Calculated properties

At the DFT (r2SCAN) level, a neutral $\mathrm{Mg_{Zn}}$ center in MgRh$_2$Zn in P4/mmm (32-atom host supercell) shows an average outward relaxation of the first-neighbor shell around the defect of 0.039 angstrom and a largest atomic shift in the host crystal of 0.040 angstrom.

At the MACE-MPA-0 (machine-learned potential) level, La$_2$PtPdAsP in Cm shows a bulk modulus K of 99 GPa.

At the hybrid DFT (HSE06) level, Ag$_2$Ga$_2$SSe$_3$ in C2 shows a calculated energy gap of 1.6 eV.

At the MS-PBEl level, a $\mathrm{Bi_{Se}}$ center (site 1 of 4) in Mg$_3$Cd$_3$Se$_4$Te$_2$ in P3m1 (1 out of 16) (remark: doubtful: the moment doesn't fit the electron count, so bands are partly filled on this k-mesh) shows a calculated largest energy gap near the Fermi level of 0.673 eV and a calculated HOMO-LUMO gap of 0.000 eV.

According to DFT (r2SCAN), PbTi$_2$SnO$_6$ in Amm2 has a calculated largest energy gap near the Fermi level of 1.589 eV and a calculated HOMO-LUMO gap of 1.589 eV.

According to DFT (r2SCAN), a $\mathrm{S_{Se}}$ center (next to 4 In) in CaMnIn$_4$Se$_8$ in R3m (1 out of 16) has a substitution energy of 0.0 eV.

At the r²SCAN+rVV10 level, a $\mathrm{Fe_{Ru}}$ center in MgRu$_2$Ge$_2$ in P4/mbm (1 out of 12) shows a substitution energy of 1.2 eV.

At the DFT (r2SCAN) level, a $\mathrm{Mg_{Sc}}$ center (site 2 of 2) in YSc$_2$GaN$_4$ in Pm (1 out of 8) (remark: doubtful: the moment doesn't fit the electron count, so bands are partly filled on this k-mesh) shows a calculated largest energy gap near the Fermi level of 1.914 eV and a calculated HOMO-LUMO gap of 0.000 eV.

At the DFT (r2SCAN) level, the (10$\bar{1}$0) facet of Mg$_3$ZrCu$_4$ in R$\bar{3}$m (t$_{film}$ = 3.8 Å) shows a work function Φ of 3.4 eV.

According to hybrid DFT (HSE06), Ag2MnAlS4 in I-4 (remark: doubtful: the average over energy may be far from the value at the Fermi level itself, and can even change the other way) has a DOS within ~0.4 eV of E$_F$ of 0.270 states/eV per atom.

According to DFT (PBEsol), HfAg$_4$Zn$_5$ in P4/mmm has a C$_{33}$ of 133.0 GPa, a C$_{44}$ of 73.94 GPa, a VRH Poisson's ratio of 0.352, a longitudinal wave velocity of the polycrystalline aggregate of 4.106 km s⁻¹, a polycrystalline shear wave velocity of 1.964 km s⁻¹ and a θ$_D$ from elastic constants of 263.3 K.

At the rVV10 level, a $\mathrm{Sb_{Te}}$ center (site 1 of 2) in Pt$_4$S$_3$Se$_3$Te$_2$ in P1 (1 out of 4) shows a substitution energy of 0.1 eV.

At the HSEsol level, BaSr$_2$Ag$_3$O$_6$ in C2/m shows a volume per atom of 15 Å³ per atom.

According to DFT (r2SCAN), CoNi2B in Cmcm (remark: doubtful: it includes the strain energy of another functional's geometry) has a heat of formation of -0.2 eV per atom.

According to DFT (r2SCAN), a $\mathrm{Zr_{Ti}}$ center in Ti$_2$Nb$_2$GaC$_3$ in P6$_3$/mmc (doped with 8.33% zirconium) has a DOS within ~0.4 eV of E$_F$ of 0.427 states/eV per atom.

At the PET-MAD-S 1.6 (machine-learned potential) level, a neutral $\mathrm{Cu_{i}}$ center in Ca$_2$CuN$_2$ in I4/mmm (25-atom supercell, elemental reference states) shows a formation enthalpy of 1.2 eV.

At the PET-MAD-S 1.6 (machine-learned potential) level, Y$_{10}$CdAg in I4/mmm shows a shear modulus (VRH average) of 21.26 GPa, a VRH-averaged elastic modulus E of 54.43 GPa, a highest phonon frequency at q = 0 for the cell used in the calculation of 148.2 cm^-1, an energy relative to the composition-weighted average of Y$_5$Ag and Y$_5$Cd in their P4/mmm forms of -0.780 meV/atom, a VRH Poisson's ratio of 0.280 and a longitudinal wave velocity of the polycrystalline aggregate of 3.722 km s⁻¹.

According to rev-vdW-DF2, a neutral Cl-on-Br antisite (site 1 of 2) in SbBrCl3 in P1 (30-atom cell) has a calculated largest energy gap near the Fermi level of 1.927 eV and a calculated HOMO-LUMO gap of 1.364 eV.

At the DFT (PBEsol) level, the (100) facet of Cd$_4$ZnS$_4$Te in I$\bar{4}$m2 (t$_{film}$ = 6.2 Å) (remark: doubtful: the cells may differ in a second way, such as a distortion that only some of them made, so their differences needn't come from the stated change) shows a γ$_{surf}$ of 0.4 J/m².

At the r²SCAN+rVV10 level, Sn substituting for Pb in YCuPbS3 in Pnma (1 in 8) (remark: doubtful: it includes the strain energy of another functional's geometry) shows a substitution energy of 0.6 eV.

According to hybrid DFT (HSE06), a neutral Si vacancy in YbRh2Si2 in I4/mmm (25-atom cell) (remark: doubtful) has a DOS within ~0.4 eV of E$_F$ of 0.372 states/eV per atom.

According to DFT (PBEsol), Ni substituting for Rh (site 1 of 3) in Sr2LaRh4Sb3 in C222 (1 in 12) has an a-axis lattice constant of 6.456 angstrom, a cell parameter along the b axis of 6.446 angstrom, a unit-cell edge length c of 10.86 angstrom, a mean dopant–neighbour distance over the 4 closest atoms of 2.547 angstrom and a per-atom volume change ΔV/V$_0$ of -0.267 %.

At the DFT (PBEsol) level, a $\mathrm{Co_{Ge}}$ center in GeSe$_2$ in I$\bar{4}$2d (1 out of 10) shows a total spin moment per cell of 2.998 μ_B and a max. atomic spin moment m$_s$ of 1.552 μ_B.

At the hybrid DFT (HSE06) level, a $\mathrm{S_{Br}}$ center in a sheet of Sr$_2$SeBr$_2$ (1 out of 14) shows a calculated HOMO-LUMO gap of 1.530 eV and a total spin moment per cell of 1 μ_B.

At the rVV10 level, a 2D sheet of In$_5$GaTeSe$_5$ in Cm (2-layer slab) shows an effective mass of electrons of 0.13 mₑ.

According to PET-OMat-S (machine-learned potential), BaGdS$_2$ in C2/m has a volume per atom of 27 Å³ per atom.

According to DFT (r2SCAN), the (110) facet of PtAl$_3$ in Pnma (t$_{film}$ = 7.6 Å) has a γ$_{surf}$ of 1.3 J/m².

At the DFT (PBEsol) level, a $\mathrm{Al_{Mg}}$ center (site 3 of 3) in Mg$_5$Pd$_4$Sn in P4/mmm (1 out of 20) shows a DOS within ~0.4 eV of E$_F$ of 0.325 states/eV per atom.

At the hybrid DFT (HSE06) level, Sr$_2$SnPbH$_{12}$ in R$\bar{3}$ (remark: doubtful: it includes the strain energy of another functional's geometry) shows an energy relative to the composition-weighted average of SrPbH$_6$ and SrSnH$_6$ in their R$\bar{3}$ forms of 0.879 meV/atom.

Experimentally, undoped Cu2CdSnSe4 (I-42m) has a band gap of 0.96 eV. According to hybrid DFT (HSE06), a $\mathrm{P_{Cu}}$ center in stannite-type Cu$_2$CdSnSe$_4$ (doped with 12.5% phosphorus) has a calculated largest energy gap near the Fermi level of 0.439 eV and a calculated HOMO-LUMO gap of 0.439 eV.

At the hybrid DFT (HSE06) level, GaAlBAs$_3$ in Imm2 shows a calculated largest energy gap near the Fermi level of 1.570 eV and a calculated HOMO-LUMO gap of 1.570 eV.

According to rev-vdW-DF2, Cd4P7Te in P1 (close pair) (remark: doubtful: it includes the strain energy of another functional's geometry) has an energy of the pair relative to the two isolated defects of -1.327 eV.